DFT results

| Compound | Symmetry | Case | Method | Result | lab value |
|---|---|---|---|---|---|
| Ag3CuBr4 | P-43m, cubic | - | DD-r2SCANH with spin-orbit coupling | smallest vertical gap relative to the band gap E_g, both from DD-r2SCANH 0.00 eV | - |
| SrPbBi | P6_3/mmc, hexagonal | - | r2SCAN | E_f -0.50 eV/atom | - |
| RbBiTe2 | R-3m, rhombohedral | temperature: 300 | PET-OMAD, anharmonic (SCPH), static frequency at 300 K (on a structure that the potential relaxed and DFT didn't) | static frequency of the lowest Γ-point optical phonon at 300 K from SCPH with a machine-learned potential 51 cm⁻¹ | - |
| CsAsH2 | Amm2 | - | r2SCAN+rVV10 | E_compound − E_competing phases -22 meV/atom | - |
| α-BiB3O6 | C2 | gap: HSE06 | the Bethe-Salpeter equation (on r2SCAN's bands) | Bethe-Salpeter binding energy E_b of the first singlet exciton 1.067 eV; energy of the first bright exciton relative to the lowest singlet exciton 0.000 meV; total oscillator strength per unit volume of the lowest-energy bright exciton 2.05 per nm³; first bright exciton's oscillator strength in its most strongly absorbed polarisation 6.1 per nm³; exciton singlet–triplet splitting 607.4 meV | - |
| Bi2InO4Br | P4/mmm, tetragonal | - | r2SCAN | dimensionless Fröhlich parameter α (electrons) 1.33; large electron polaron binding energy 57.7 meV; dimensionless Fröhlich parameter α (holes) 2.53; binding energy of the large hole polaron 114.4 meV; average energy of the polar LO modes 43 meV; high-frequency dielectric constant ε_∞ used in the polaron model 5.43 | - |
| Ac2MgTe7 | Cmmm | - | r2SCAN+rVV10, from the optical spectrum | plasma frequency of the conduction electrons 5.19 eV | - |
| SbSeI | Pmn2_1, orthorhombic | - | r2SCAN+rVV10 | frequency of the lowest-lying optic mode at the zone centre 26 cm⁻¹; highest Γ-point phonon frequency including LO–TO splitting 186 cm⁻¹ | - |
| BiCl2F | Cm, monoclinic | - | vdW-DF-cx | calculated minimum direct energy gap 3.81 eV | - |
| NbPd3In2 | P4/mmm, tetragonal | - | r2SCAN | calculated E_gap 0.00 eV | - |
| orthorhombic NaTaO3 | Pnma, orthorhombic | - | G₀W₀@r2SCAN | offset of the smallest direct gap above the band gap in G0W0 starting from r2SCAN 0.00 eV | - |
| SrLa2Sc2O7 | I4/mmm, tetragonal | - | r2SCAN | atomic volume 14.2 Å³/atom | - |
| CsAc(CO3)2 | R-3m, rhombohedral | - | r2SCAN | atomic volume 18.1 Å³/atom | - |
| K4OBr2 | C2/m, monoclinic | - | r2SCAN, quasi-harmonic to first order | average linear CTE at 300 K (r2SCAN) 49.2 10⁻⁶/K; r2SCAN Grüneisen parameter γ at 300 K 1.55; r2SCAN thermal pressure coefficient at 300 K 2.10 MPa/K | - |
| BiBr | C2/m | - | r2SCAN+D4 | highest ²⁰⁹Bi NQR frequency 264.6 MHz | - |
| YThB2N2 | Pmma, orthorhombic | - | r2SCAN | atomic volume 12.7 Å³/atom | - |
| TiNbCN | R3m, rhombohedral | - | r2SCAN | E_f -1.22 eV/atom | - |
| Cd(IO3)2 | Pca21 | - | r2SCAN | atomic volume 15.2 Å³/atom | Cd(IO3)2 (P212121): volume = 15.86 Å³/atom (diffraction) |
| BeAlF5 | C2/c, monoclinic | - | r2SCAN+rVV10 | calculated E_gap 9.20 eV | - |
| BaRuB | P4/nmm, tetragonal | - | PBEsol | atomic volume 25.2 Å³/atom | - |
| tetragonal double perovskite Sr2GaSbO6 | - | - | r2SCAN | maximum zone-center phonon frequency without the nonanalytic correction 784 cm⁻¹; strongest IR peak intensity normalized to the sum of all IR intensities 23 %; I_IR of the most intense line 1780 km/mol per formula unit; ΣI_IR/V (all modes) 62.19 km/mol per Å³ | - |
| NiRhSb | P4/nmm, tetragonal | - | r2SCAN | E_f -0.29 eV/atom | - |
| Y3RhSi3 | C2/m, monoclinic | - | r2SCAN+rVV10 | E_f -1.01 eV/atom | - |
| monoclinic KClO3 | - | - | vdW-DF3-opt2 | atomic volume 16.8 Å³/atom | volume = 17.05 Å³/atom (diffraction) |
| Ba3GeBr2 | Immm, orthorhombic | - | r2SCAN+rVV10 | E_f -1.62 eV/atom | - |
| Hf2SnN MAX phase | - | - | r2SCAN | smallest principal value of the phonon-limited resistivity tensor at 300 K 14.07 uOhm cm; resistivity anisotropy ρ_max/ρ_min 2.94; ρ_ph(77 K) from Ziman's formula with r2SCAN 2.73 uOhm cm; r2SCAN relative temperature coefficient of the electron-phonon resistivity, d(ln ρ)/dT, at 300 K 0.389 % per K; r2SCAN Drude scattering time τ at 300 K 8.3 fs; intraband plasma energy at the r2SCAN level 5.70 eV | - |
| CaC6 | P6/mmm, hexagonal | - | r2SCAN | logarithmic moment ω_log of the Eliashberg spectral function at the r2SCAN level 25.9 meV; r2SCAN London penetration depth λ_L in the clean limit 46 nm; ξ_0 (clean limit, r2SCAN) 28 nm; relative spread of the superconducting gap Δ_k across the Fermi surface in r2SCAN 44 %; λ⟨ω²⟩ (r2SCAN) 4570 meV² | - |
| LaOBr | P4/nmm | - | r2SCAN+D4 | frequency of the lowest-lying optic mode at the zone centre 93 cm⁻¹; highest Γ-point phonon frequency including LO–TO splitting 529 cm⁻¹; minimum principal static dielectric constant ε_s,min 11.11 | - |
| ordered KBr0.5Cl2.5 | P2_1/m, monoclinic | - | r2SCAN+rVV10 | atomic volume 27.1 Å³/atom | - |
| NaBa2Au3 | P-3m1, trigonal | - | r2SCAN, for the best-conducting or the mean polarisation | energy of the lowest-lying plasmon mode for the most conducting or the mean polarization 6.62 eV | - |
| Y3CS2 | P-3m1 | - | phonons alone in PBEsol, at 300 K | electron MFP at 300 K 8.9 nm | - |
| BaPtSi3 | I4mm, tetragonal | - | anisotropic Eliashberg theory in r2SCAN | T_c (anisotropic Eliashberg, r2SCAN) 2.4 K | superconducting temperature = 2.25 K (BaNiSn3 type) |